{"compound": "PtZrHfS6", "space_group": "P3m1, no. 156", "system": "N on the S site (NS) (site 5 of 6), 1 in 24", "method": "r²SCAN+D3(BJ)", "unit-cell edge length a [angstrom]": 3.593, "c lattice constant [angstrom]": 16.84, "⟨d⟩ from the doped site to its 3 NNs [angstrom]": 2.131, "change in average atomic volume [%]": -1.284}
{"compound": "H4Pb2CuO4Cl2", "space_group": "P4mm, no. 99", "system": "S on the Cl site (SCl) (1-fold site), 1 in 4", "method": "HSE06", "unit-cell edge length a [angstrom]": 5.914, "c lattice constant [angstrom]": 5.432, "mean distance between the dopant and the closest atom [angstrom]": 2.498, "change in average atomic volume [%]": -2.247}
{"compound": "NaH4AsO5", "space_group": "P21/m", "method": "HSE06", "unit-cell edge length a [angstrom]": 5.620, "lattice parameter b [angstrom]": 7.119, "c lattice constant [angstrom]": 5.869}
{"compound": "PtMo2Ti3", "space_group": "Cmmm, no. 65", "method": "r2SCAN", "unit-cell edge length a [angstrom]": 4.439, "lattice parameter b [angstrom]": 13.34, "c lattice constant [angstrom]": 6.287, "mass per unit volume [g/cm³]": 9.467, "⟨d_NN⟩ [angstrom]": 2.704, "shortest interatomic distance [angstrom]": 2.688}
{"compound": "wurtzite MgTe", "space_group": "P63mc, no. 186", "measured": "a = 4.54, c = 7.395 Å", "method": "HSE06", "unit-cell edge length a [angstrom]": 4.573, "c lattice constant [angstrom]": 7.439}
{"compound": "Au2MgF8", "space_group": "P21/c, no. 14", "method": "r2SCAN", "unit-cell edge length a [angstrom]": 5.495, "lattice parameter b [angstrom]": 5.541, "c lattice constant [angstrom]": 10.70}
{"compound": "CuAg", "space_group": "P4/nmm, no. 129", "measured": "CuAg (amorphous): density = 9.75 g/cm³ (metallic glass)", "method": "r2SCAN", "unit-cell edge length a [angstrom]": 2.864, "c lattice constant [angstrom]": 14.03, "mass per unit volume [g/cm³]": 9.896, "⟨d_NN⟩ [angstrom]": 2.620, "shortest interatomic distance [angstrom]": 2.461}
{"compound": "CuPdSc2", "space_group": "Fm-3m, no. 225", "method": "r2SCAN", "unit-cell edge length a [angstrom]": 6.537}
{"compound": "Zr2Ni4GaSb", "space_group": "P-3m1", "method": "r2SCAN", "unit-cell edge length a [angstrom]": 4.134, "c lattice constant [angstrom]": 8.176, "mass per unit volume [g/cm³]": 8.355, "⟨d_NN⟩ [angstrom]": 2.530, "shortest interatomic distance [angstrom]": 2.476}
{"compound": "InCa2", "space_group": "Pnma, no. 62", "measured": "a = 7.275, b = 5.371, c = 9.99 Å (diffraction, on the paper's own axes)", "method": "PBEsol", "unit-cell edge length a [angstrom]": 7.097, "lattice parameter b [angstrom]": 5.301, "c lattice constant [angstrom]": 9.838, "mass per unit volume [g/cm³]": 3.499, "⟨d_NN⟩ [angstrom]": 3.239, "shortest interatomic distance [angstrom]": 3.189}
{"compound": "ZrPS", "space_group": "C2/m, no. 12", "method": "r2SCAN", "unit-cell edge length a [angstrom]": 6.072, "lattice parameter b [angstrom]": 12.40, "c lattice constant [angstrom]": 3.577}
{"compound": "Ta3Mo4", "system": "(001) film, about 11 Å thick ({100} on the underlying cubic axes)", "method": "PBEsol", "unit-cell edge length a [angstrom]": 3.179, "⟨d_NN⟩ [angstrom]": 2.717, "z_max − z_min of the atomic positions [angstrom]": 9.385}
{"compound": "Rh2CrSb", "space_group": "I4/mmm, no. 139", "method": "r2SCAN", "unit-cell edge length a [angstrom]": 4.103, "c lattice constant [angstrom]": 7.247}
{"compound": "W6V7", "space_group": "R-3m, no. 166", "method": "r2SCAN", "unit-cell edge length a [angstrom]": 4.926, "c lattice constant [angstrom]": 26.90, "mass per unit volume [g/cm³]": 12.86, "⟨d_NN⟩ [angstrom]": 2.553, "shortest interatomic distance [angstrom]": 2.435}
{"compound": "La10In3Sb3", "space_group": "P-62m", "method": "r2SCAN", "unit-cell edge length a [angstrom]": 9.547, "c lattice constant [angstrom]": 6.912}
{"compound": "beta-V2Cu3O8", "system": "Ga on the Cu site (Ga_Cu) (site 1 of 2), 1 in 6", "method": "r2SCAN", "remark": "not the ground state", "unit-cell edge length a [angstrom]": 6.367, "lattice parameter b [angstrom]": 8.025, "c lattice constant [angstrom]": 6.043, "⟨d⟩ from the doped site to its 4 NNs [angstrom]": 1.942, "change in average atomic volume [%]": -3.850}
{"compound": "delta-Al3Pd2", "system": "Sb on the Pd site (SbPd), 1 in 12", "method": "r2SCAN", "remark": "doubtful: the k-mesh, or the interpolation on it, may be too coarse", "unit-cell edge length a [angstrom]": 4.275, "c lattice constant [angstrom]": 5.173}
{"compound": "AlZn2Sr4Si5", "space_group": "P-6m2, no. 187", "system": "Ga on the Zn site (GaZn), 1 in 6", "method": "r2SCAN", "remark": "doubtful: the cells may differ in a second way, such as a distortion that only some of them made, so their differences needn't come from the stated change", "unit-cell edge length a [angstrom]": 4.208, "c lattice constant [angstrom]": 18.72}
{"compound": "TaZrHfSi6", "space_group": "P2, no. 3", "method": "r2SCAN", "unit-cell edge length a [angstrom]": 4.878, "lattice parameter b [angstrom]": 6.755, "c lattice constant [angstrom]": 4.904}
{"compound": "scheelite NbLaO4", "system": "Hf on the Nb site (HfNb), 12.5% Hf", "method": "r2SCAN", "unit-cell edge length a [angstrom]": 5.418, "c lattice constant [angstrom]": 11.58, "⟨d⟩ from the doped site to its 4 NNs [angstrom]": 1.977, "change in average atomic volume [%]": 0.086}
{"compound": "Ga3Ir4Mn", "space_group": "I4/mmm, no. 139", "system": "Co on the Mn site (CoMn), 1 in 4", "method": "r2SCAN", "unit-cell edge length a [angstrom]": 4.270, "c lattice constant [angstrom]": 12.09, "⟨d⟩ from the doped site to its 8 NNs [angstrom]": 2.611, "change in average atomic volume [%]": -0.507}
{"compound": "Y8AsP3Te4", "space_group": "R-3m", "system": "Sc substituting for Y (next to 1 As, 2 P and 3 Te), 1 in 16", "method": "r2SCAN", "unit-cell edge length a [angstrom]": 8.259, "c lattice constant [angstrom]": 21.11, "⟨d⟩ from the doped site to its 6 NNs [angstrom]": 2.911, "change in average atomic volume [%]": -0.899}
{"compound": "TlKCl2", "space_group": "R3m, no. 160", "method": "HSE06", "unit-cell edge length a [angstrom]": 4.440, "c lattice constant [angstrom]": 23.32, "mass per unit volume [g/cm³]": 3.933, "⟨d_NN⟩ [angstrom]": 3.187, "shortest interatomic distance [angstrom]": 3.160}
{"compound": "AlV2N", "space_group": "P63/mmc, no. 194", "method": "r2SCAN", "unit-cell edge length a [angstrom]": 2.845, "c lattice constant [angstrom]": 13.13}
{"compound": "Rh6Fe2B", "space_group": "Fm-3m, no. 225", "system": "Al on the B site (AlB), 1 in 4", "method": "PBEsol", "unit-cell edge length a [angstrom]": 7.811, "⟨d⟩ from the doped site to its 6 NNs [angstrom]": 2.196, "change in average atomic volume [%]": 3.165}
{"compound": "InGeGaTe3", "space_group": "P3m1", "system": "Si substituting for Ga, 1 in 4", "method": "r2SCAN", "unit-cell edge length a [angstrom]": 4.279, "c lattice constant [angstrom]": 10.32, "⟨d⟩ from the doped site to its 6 NNs [angstrom]": 2.932, "change in average atomic volume [%]": -0.221}
{"compound": "Hf3Si2", "space_group": "P4/mbm, no. 127", "system": "Ga on the Hf site (GaHf) (4-fold site), 1 in 18", "method": "r2SCAN", "unit-cell edge length a [angstrom]": 6.961, "c lattice constant [angstrom]": 3.665, "⟨d⟩ from the doped site to its 4 NNs [angstrom]": 2.804, "change in average atomic volume [%]": -0.974}
{"compound": "Zr3V3C", "space_group": "Fd-3m", "system": "Mo substituting for V (site 1 of 2), 1 in 12", "method": "r2SCAN", "unit-cell edge length a [angstrom]": 12.23, "⟨d⟩ from the doped site to its 6 NNs [angstrom]": 2.610, "change in average atomic volume [%]": 0.451}
{"compound": "CuLaMg4", "space_group": "P-62m, no. 189", "method": "r2SCAN", "unit-cell edge length a [angstrom]": 10.41, "c lattice constant [angstrom]": 4.469}
{"compound": "CrAgTe2", "space_group": "R-3m, no. 166", "method": "r2SCAN", "unit-cell edge length a [angstrom]": 4.037, "c lattice constant [angstrom]": 24.52, "mass per unit volume [g/cm³]": 5.976, "⟨d_NN⟩ [angstrom]": 2.666, "shortest interatomic distance [angstrom]": 2.641}
{"compound": "CrMo2VO6", "space_group": "R3, no. 146", "method": "PBEsol", "unit-cell edge length a [angstrom]": 4.614, "c lattice constant [angstrom]": 15.67}
{"compound": "PdTiSi", "space_group": "Pnma, no. 62", "system": "Zn on the Pd site (ZnPd), 12.5% Zn", "method": "r2SCAN", "unit-cell edge length a [angstrom]": 6.319, "lattice parameter b [angstrom]": 3.776, "c lattice constant [angstrom]": 7.384, "⟨d⟩ from the doped site to its 12 NNs [angstrom]": 2.742, "change in average atomic volume [%]": -0.102}